Computed values

CaCo₂DySi₂ (space group P4/nmm) by a learned potential, on slabs that it relaxed and DFT didn't → Wulff-averaged surface energy from slabs optimized by a machine learning interatomic potential without DFT relaxation 1.03 J m-2, fractional contribution of the dominant facet family to the Wulff surface area, using MLFF-relaxed rather than DFT-relaxed slabs 53 %, equilibrium morphology flatness from MLFF-optimised slabs without DFT re-optimisation 2.55, Wulff shape elongation (MLIP-relaxed slabs, no DFT relaxation) 1, ECS sphericity from MLFF-relaxed slabs without DFT relaxation 0.80
Ce₃O (space group P4/nmm) by PBEsol → density 8.96 g/cm3, formation energy ΔEcp relative to the most competing phases 79 meV/atom, DOS at EF 1.77 per eV per atom
S₄Tl₄Zr (space group P-42₁c) by r²SCAN → density 6.01 g/cm3, formation energy ΔEcp relative to the most competing phases 83 meV/atom, atomization energy per atom 3.74 eV/atom
HfIN (space group Pmmn) by HSE06 → calculated lowest direct bandgap 2.64 eV, bandgap calculated with spin–orbit coupling (SOC) 2.54 eV
Mn₇O₈ (311) (space group Fm-3m) by r2SCAN+U (remark: may be polar) → specific surface energy 1.27 J m-2
Ga₂Ir₂La (space group P4/nmm) by r²SCAN → modulus of elasticity in shear 41 GPa, Young's modulus of elasticity 112 GPa
Li₇O₆Ta (space group R3) by HSE06 → calculated lowest direct bandgap 6.35 eV
As₂BaNiO₇ (space group P2₁/c) by r2SCAN+U → modulus of elasticity in shear 33 GPa, Young's modulus of elasticity 82 GPa
B₄BiLuO₁₂Sc₂ (space group P1) by r²SCAN → net magnetization 0.00 μB/atom
AlAsBBiO₆ (021) (space group P2₁) by r²SCAN (remark: may be polar) → specific surface energy 0.72 J m-2
Ca₂Cd₂S₅Sr (space group R3m) by r2SCAN+rVV10 → density 4.09 g/cm3, formation energy ΔEcp relative to the most competing phases 46 meV/atom, atomization energy per atom 4.19 eV/atom
ordered Ba₀.₅Sr₀.₅F₂ (101) (space group P4/mmm) by r²SCAN → ionization potential 7.67 eV
Mo₂Os₃Si (space group P6₃/mmc) by LDA → average volume per atom 14.3 Å³ per atom
C₂Hf₆N₅ (space group R-3m), NSP calculation by r²SCAN → heat of formation -1.60 eV/atom
ordered SnSe₀.₇₅S₀.₂₅ (space group Pm) by HSE06 → calculated electronic band gap 0.99 eV; vs measured: SnSe0.75S0.25 (alloy, Pnma): band gap 0.99 eV (77 K)
Bi2O3 (space group R3), (10-11) surface by r²SCAN → specific surface energy 0.43 J m-2
PbS₃Sc₄ (space group I4/mmm) by r2SCAN+rVV10 → density 5.06 g/cm3, formation energy ΔEcp relative to the most competing phases 133 meV/atom, atomization energy per atom 5.29 eV/atom, DOS at EF 0.39 per eV per atom
Ba4CrTiS8 (space group Pmc21) by r²SCAN → modulus of elasticity in shear 16 GPa, Young's modulus of elasticity 41 GPa
CuRbTe (space group P2₁3) by PBEsol → average volume per atom 29.8 Å³ per atom
Cu₂RbSe₄Ta (space group Ama2) by the study of doping limits (r2SCAN+rVV10, against HSE06's band edges) → n-type doping limit below the conduction band minimum 0.77 eV, Fermi-level limit for hole doping, measured upward from the top of the valence band -0.34 eV, larger of the doping-limit offsets EC − E_lim(n) and E_lim(p) − EV 0.77 eV
Ba2CdTeO6 (space group Fm-3m) by r²SCAN → net magnetization 0.00 μB/atom
Al₄As₂S₃ (310) (space group Cmc2₁) by r2SCAN+rVV10 (remark: perhaps lowered by a distortion) → specific surface energy 0.72 J m-2
As₂Ba₂F₂MgZn (space group P-4m2) by DD-r2SCANH with spin-orbit coupling → bandgap difference (lowest direct − fundamental, DD-r2SCANH) 0.00 eV
full-Heusler AlFe₂Nb (space group Fm-3m) by r²SCAN → modulus of elasticity in shear 149 GPa, Young's modulus of elasticity 367 GPa
Mg₂₁O₂₀ (space group Pmmm) by r²SCAN → modulus of elasticity in shear 53 GPa, Young's modulus of elasticity 127 GPa
CsNb2O4 (space group Pmmn) by r²SCAN → density 5.62 g/cm3, formation energy ΔEcp relative to the most competing phases 16 meV/atom, atomization energy per atom 6.13 eV/atom, DOS at EF 0.20 per eV per atom
Ge₂Ru₂Th (space group I4/mmm) by r²SCAN → average volume per atom 18.2 Å³ per atom
BaBi4Ti4O15 (space group Cmc21) by r²SCAN → bulk modulus B0 79 GPa
As₂Zr₃ (space group Pnma) by r²SCAN → bulk modulus B0 133 GPa
Cd₆GeHg₃Li₂Se₈Te₄ (space group P222) by r2SCAN+rVV10 → heat of formation -0.57 eV/atom
B₄Ta₂V (001) (space group Immm) by r²SCAN → WF 4.26 eV
LiMg₁₄Ni₄O₂₀Tc (space group P2/m) by r2SCAN+U → average volume per atom 9.3 Å³ per atom